First-principles data

Compound & Symmetry & System & Theory & Remark & Result & measured \\
\hline
CdO & Pm-3n & - & TASK & - & absorption edge at α = 10 μm⁻¹ 3.042 eV; 589 nm reflectivity 9.460 %; refractive index at 589 nm 1.812; absorption index k at 589 nm 0.314; refractive index at 193 nm 1.616; absorption index k at 193 nm 0.300 & CdO (Fm-3m): refractive index = 2.49 (at 671 nm, lithium light) \\
monoclinic CoC$_{4}$N$_{2}$H$_{8}$O$_{4}$ & C2/m, no. 12 & nanosheet, thickness of 2 layers & HSE06+D3 & doubtful: two programs disagree under rVV10 & calculated bandgap energy 4.01 eV & - \\
monoclinic MgO$_{10}$P$_{2}$V$_{2}$ & C2/m, no. 12 & - & PBEsol & - & largest local magnetic moment (spin contribution) 0.738 μB & - \\
tetragonal AgLuTe$_{2}$ & P$\bar{4}$2$_{1}$m, no. 113 & - & PBEsol & - & ΔH$_{f}$ -0.83 eV/atom & - \\
rhombohedral HfPd$_{4}$Sc$_{3}$ & R$\bar{3}$m, no. 166 & - & r²SCAN & - & electronic density of states near the Fermi level (within about 0.4 eV) 0.699 states/eV per atom & - \\
monoclinic F$_{3}$GeK (010) & P2$_{1}$/m, no. 11 & film 11.2 angstroms in thickness & sX-LDA & - & calculated lowest direct bandgap 5.161 eV & - \\
monoclinic lead dioxide (PbO$_{2}$) & C2/m, no. 12 & (110) face, film 8.8 angstroms in thickness & optB86b-vdW & doubtful: it includes the strain energy of another functional's geometry & specific surface energy 1.27 J/m² & - \\
triclinic BaCrF$_{8}$Sr$_{2}$ & P$\bar{1}$, no. 2 & - & PBEsol & - & ΔH$_{f}$ -3.44 eV/atom & - \\
LaNi2Si2 & P4/nmm & neutral La vacancy, 30-atom cell & r²SCAN & - & electronic density of states near the Fermi level (within about 0.4 eV) 0.578 states/eV per atom & - \\
Fe$_{3}$Pt$_{2}$ & - & (001) surface slab, ~9 Å slab cut parallel to the {100} planes of the cubic parent structure & PBEsol & - & calculated bandgap energy 0.00 eV & - \\
monoclinic AsS$_{2}$Sc$_{4}$ & P2$_{1}$/m, no. 11 & Si$_{\mathrm{As}}$ defect, 1 in every 4 substituted & vdW-DF3-opt2 & doubtful: it includes the strain energy of another functional's geometry & substitution energy E$_{sub}$ 1.08 eV & - \\
BaRhIrSn2 & P4/nmm & - & OFR2 & - & electronic density of states near the Fermi level (within about 0.2 eV) 0.751 states/eV per atom & - \\